Calculated properties

At the r2SCAN+D3(BJ)-ATM level, orthorhombic NaHClF [Pmn2_1, orthorhombic] shows a mean electronic relative permittivity of 2.168 and a long-wavelength refractive index (mean over directions) of 1.473.
At the PBEsol level, MgGaScSe2Te2 [C2] (on the lattice of MgGaAlSe2Te2) shows a lowest optical phonon at the zone centre (negative if imaginary) of 46.14 cm⁻¹, a mean electronic relative permittivity of 8.358 and a long-wavelength refractive index (mean over directions) of 2.891.
At the HSE06 level, rutile (titanium dioxide) shows a volume of 10.3 Å³/atom. Experimentally, it has a volume of 10.39 Å³/atom (diffraction).
According to r²SCAN, A15 V3Si [Pm-3n] has a calculated band gap of 0.00 eV. In the lab, V3Si (Pm-3n) shows a band gap of 0 eV (a metal, no gap).
According to PET-OMat-S (machine-learned potential), hexagonal SrAgBi [P6_3mc, hexagonal] (remark: without LO-TO splitting) has a highest zone-center phonon of 124 cm-1.
According to DD-r2SCANH, triclinic I8BrCl3 [P1, triclinic] has a calculated band gap of 2.65 eV.
According to HSE06, tetragonal Al2STe2 [I4_1md, tetragonal] has a formation energy of -0.70 eV/atom.
At the PBEsol+DMFT level, rhombohedral manganese hexafluorotitanate [R-3, rhombohedral] shows a calculated band gap of 4.60 eV.
At the r²SCAN level, cubic TiRhCuGa [F-43m, cubic] ((111) biaxial strain, ε = +1.2%) shows a lowest optical phonon at the zone centre (negative if imaginary) of 103.3 cm⁻¹.
According to r²SCAN, chalcopyrite ZnSiP2 [I-42d] (-0.8% uniaxial strain along [100]) has an energy relative to the unstrained cell of 0.426 meV/atom and a uniaxial stress, positive in tension of -0.869 GPa.
According to r2SCAN+D3(BJ), orthorhombic tetraphosphorus triselenide [Pnma, orthorhombic] (at the lattice parameters of As4Se3) (remark: without LO-TO splitting) has a highest zone-center phonon of 489 cm-1.
According to rSCAN, D022 MoNi3 [I4/mmm, tetragonal] has a formation energy of -0.04 eV/atom.
At the PBEsol level, tetragonal CsGaS2 [I4/mcm, tetragonal] shows a static dielectric constant of 8.1.
According to HSE06, tetragonal LiAgAl2S4 [I-4, tetragonal] has a calculated smallest direct gap of 4.152 eV.
According to PBEsol, tetragonal RhIn2 [P4/mmm, tetragonal] has an elastic constant C13 of 81.45 GPa, an elastic constant C33 of 219.3 GPa, an elastic constant C44 of 44.74 GPa, a Poisson's ratio (Hill average) of 0.310, a longitudinal speed of sound in a polycrystal of 4.441 km/s and a transverse speed of sound in a polycrystal of 2.329 km/s.
According to r2SCAN+SOC, chalcopyrite CuTlTe2 has a formation energy of -0.17 eV/atom. In experiments on CuTlTe2 (phase not stated), the formation enthalpy is -72.6 kJ/mol (298 K, EMF).